First-principles data

We ran PBEsol on monoclinic ZrMoWO8 [Cm] and found that its polycrystalline transverse sound velocity is 2.119 km/s and its Debye temperature from elastic constants is 271.0 K. We ran MS2 on an atomically thin sheet of InVCGe and found that its DOS near EF (about ±0.4 eV) is 0.516 states/eV per atom. When the (001) surface plane of tetragonal CaRu4Sn6 [I-42m] (film thickness 9.8 Å) is calculated with r2SCAN+SOC, the calculated band gap Eg is 0.00 eV. When tetragonal V4WIr5 [P4/mmm] is calculated with r2SCAN, the lattice constant a is 2.743 Å, the cell parameter along the c axis is 18.46 Å, the calculated density is 16.13 g/cm3, the avg. NN distance rNN is 2.666 Å and the minimum atomic pair distance r_min is 2.654 Å. We ran PET-OMat-S (machine-learned potential) on tetragonal RuCo2AlC [P4/mmm] and found that its bulk modulus is 224 GPa. When neutral interstitial helium (He_{i}) in monoclinic VAl2Cl8 [C2/c] (44-atom supercell) is calculated with r2SCAN, the net spin magnetic moment per cell is 12 μ_B and the maximum local spin moment is 2.604 μ_B. We ran rVV10 on an atomically thin sheet of orthorhombic FeGeOSe [Pca21] (number of layers: 1) (remark: not the ground state) and found that its formation energy is -0.53 eV per atom. We ran PBEsol on cubic Hf2MnRh [Fm-3m] and found that its DOS near EF (about ±0.2 eV) is 0.408 states/eV per atom and its mean carrier speed at the Fermi energy is 3.386 10⁵ m/s. When tetragonal Mn2Fe4MgZnN2 [I4/mmm] is calculated with r2SCAN, the DOS near EF (about ±0.4 eV) is 0.488 states/eV per atom, the DOS spin polarization near EF is -66.41 %, the G_VRH is 63.46 GPa, the E_Hill is 168.5 GPa, the maximum local spin moment is 3.250 μ_B and the ΔE_mix vs. P4/mmm MnFe2ZnN and P4/mmm MnFe2MgN is 4.913 meV atom⁻¹. When orthorhombic Cs2InCrI3Cl3 [Fmm2] is calculated with PBEsol+U, the net spin moment is 0.30 μB/atom. We ran r2SCAN on the (100) surface plane of tetragonal MnFe2Ni [I4/mmm] (film thickness 3.5 Å) and found that its work function φ is 4.07 eV. We ran PBEsol on rhombohedral TaNbC2 [R3m] and found that its min. optical phonon freq. at Γ (imag. as negative) is 166.2 cm⁻¹. We ran HSE06 on CoAsTe [P213] and found that its calculated band gap Eg is 1.06 eV. When TlCoBiCl6 [P312] is calculated with PBEsol (remark: without LO-TO splitting), the highest optical phonon frequency at Γ is 253 cm⁻¹. We ran HSE06 on orthorhombic LaSe2 [Immm] and found that its calculated band gap Eg is 1.89 eV. When LaSe2 (P21/c) is measured, the band gap is 1.06 eV (film, optical transmission). We ran MACE-MPA-0 (machine-learned potential) on monoclinic Sc2Hf2N3 [C2/m] (remark: without LO-TO splitting) and found that its highest optical phonon frequency at Γ is 512 cm⁻¹. We ran HSE06 on tetragonal Ag3Sn [I4/mmm] and found that its calculated band gap Eg is 0.00 eV. In experiments on Ag3Sn (Pmmn), the band gap is 0 eV (a metal, no gap). We ran r2SCAN on the (110) surface of Rb2TeO2F4 [C2/m] (15.6 Å film) and found that its calculated Eg (direct) is 3.920 eV. When In2Ag2Au2BiSb [Amm2] is calculated with HSE06, the DOS near EF (about ±0.4 eV) is 0.336 states/eV per atom. When monoclinic SnPb2Cd2S5 [Cm] is calculated with MS-PBEl, the calculated band gap Eg is 0.67 eV. When a neutral As interstitial in As10Te3 [R-3m] (52-atom cell, As-rich) is calculated with r2SCAN+D3(BJ), the defect formation enthalpy ΔHf is 2.41 eV. We ran r2SCAN on the (100) surface plane of orthorhombic In3Al2Sb5 [Imm2] (film thickness 9.0 Å) and found that its γ_surf is 0.50 J m-2. When orthorhombic Mg3Y2Cu2 [Cmmm] is calculated with HSE06 (remark: doubtful: it relaxed to a cell whose proportions differ from the given one's by over 8%), the formation energy is -0.17 eV per atom. We ran r2SCAN+D3(BJ) on neutral interstitial hydrogen (H_{i}) in tetragonal MgCu2O4 [I41/amd] (28-atom supercell) (remark: doubtful: the moment doesn't fit the electron count, so bands are partly filled on this k-mesh) and found that its net spin magnetic moment per cell is 0.725 μ_B and its maximum local spin moment is 0.300 μ_B.